Calculated properties

DFT-r2SCAN gives Sn2AsI in R-3m a mean atomic volume of 31.0 A^3/atom.
HSE12 gives trigonal B<sub>2</sub>GaP<sub>3</sub> in P3m1 a computed E<sub>g</sub>^dir of 2.326 eV.
SevenNet-0 (machine-learned potential) predicts that Y3Ru2Ni in P4/mmm (+2% biaxial strain in the (110) plane) has a lowest zone-center optical phonon frequency (negative if imaginary) of 54.39 cm-1.
SOGGA11 predicts that monoclinic AuBr<sub>3</sub>ClKRb in Pm has a mean atomic volume of 46.8 A^3/atom.
GW (G0W0@HSE06) predicts that Li2NaTaS4 in P-42m (+4.5% biaxial strain in the (001) plane, other dimensions held) has a computed E<sub>g</sub>^dir of 6.184 eV.
DFT-r2SCAN gives orthorhombic intermetallic SrMgGaAl<sub>2</sub> in Imm2 a heat of formation of -0.34 eV atom⁻¹.
HISS predicts that CaNiSn2Ge in I4mm has an electronic density of states near the Fermi level (within about 0.2 eV) of 0.208 states/eV per atom.
optB88-vdW gives trigonal AgZrSe<sub>2</sub> (silver zirconium selenide) in P-3m1 a lowest zone-center optical phonon frequency (negative if imaginary) of 59.02 cm-1.
DFT-HSE06 gives tetragonal CuPd<sub>5</sub>As (copper palladium arsenide) in P4/mmm an electronic density of states near the Fermi level (within about 0.2 eV) of 0.303 states/eV per atom.
DFT-PBEsol predicts that ZrNbSe4 in I-4m2 (-0.5% uniaxial strain along [001]) has an ab-plane electron-phonon resistivity at room temperature of 127.5 μΩ·cm, a c-axis electron-phonon resistivity at room temperature of 221.8 μΩ·cm, an electron-phonon coupling strength λ of 0.976 and an electron mean free path at room temperature of 1.901 nm.
As measured, unstrained Gd2O3 (Ia-3) has a highest zone-centre phonon of 569 cm⁻¹ (powder, Raman). PET-OMat-S (machine-learned potential) predicts that hexagonal Gd2O3 in P-3m1 (-3.6% biaxial strain in the (10-10) plane) (remark: without LO-TO splitting) has a top zone-centre optical mode of 481 cm-1.
DFT-HSE06 gives rhombohedral SSe<sub>3</sub>Sn<sub>5</sub>Te in R3m (-0.75% uniaxial strain along [0001]) (remark: doubtful: the k-points may have missed a band edge, or a crossing of bands) a computed energy gap of 0.34 eV.
r2SCAN0 predicts that rhombohedral HgZnTe<sub>2</sub> (mercury zinc telluride) in R3m has a computed E<sub>g</sub>^dir of 1.558 eV.
N12 gives tetragonal AgCuIn<sub>2</sub>Te<sub>4</sub> (silver copper indium telluride) in I-42m (+1% biaxial strain in the (001) plane) (remark: without LO-TO splitting) a top zone-centre optical mode of 168 cm-1.
Experimentally, unstrained Ga0.5In0.5Sb (alloy, F-43m) has a band gap of 0.34 eV. PBE0 predicts that InGaSb2 in P-4m2 (+1.8% shear strain between [110] and [001]) has a computed E<sub>g</sub>^dir of 0.837 eV.
DFT-HSE06 predicts that BaSr5O6 in P-62m (remark: doubtful: it includes the strain energy of another functional's geometry) has an energy relative to the composition-weighted average of BaO and SrO in their P63/mmc forms of 11.53 meV per atom.
When V2AlC (P63/mmc) is measured, the formation enthalpy is -188 kJ/mol (give or take 0.037, at 298 K, from a reaction's equilibrium temperature). PET-OMAD-S (machine-learned potential) predicts that V2AlC in R-3m has a heat of formation of -0.53 eV atom⁻¹.
DFT-HSE06 gives tetragonal La<sub>2</sub>PtSe (lanthanum platinum selenide) in P4/mmm a heat of formation of -1.67 eV atom⁻¹.
PET-OMat-S (machine-learned potential) gives orthorhombic Al<sub>3</sub>As<sub>3</sub>GaP in Amm2 (-3% biaxial strain in the (001) plane) an energy relative to the unstrained structure of 14.87 meV per atom and a mean in-plane stress (negative in compression) of -3.596 GPa.
DFT-r2SCAN predicts that monoclinic Sr<sub>2</sub>SnPbSi (strontium tin lead silicide) in Pm has an a of 4.174 Å, a b-axis length of 4.756 Å, a c of 8.151 Å, a density of 5.614 g/cm3, an average nearest-neighbor distance of 2.967 Å and a ∠(a, c) of the conventional cell of 104.6 degrees.
DFT-r2SCAN gives tetragonal intermetallic Pt<sub>3</sub>In in I4/mmm (remark: without LO-TO splitting) a top zone-centre optical mode of 180 cm-1.
DFT-PBEsol gives orthorhombic MgPSbSi in I2<sub>1</sub>2<sub>1</sub>2<sub>1</sub> a computed E<sub>g</sub>^dir of 0.594 eV.
DFT-PBEsol gives tetragonal GdAgO (gadolinium silver oxide) in P4/nmm a mean atomic volume of 18.3 A^3/atom.
DFT-PBEsol predicts that tetragonal intermetallic Mg<sub>6</sub>AuAg in I4/mmm has a lowest zone-center optical phonon frequency (negative if imaginary) of 42.41 cm-1.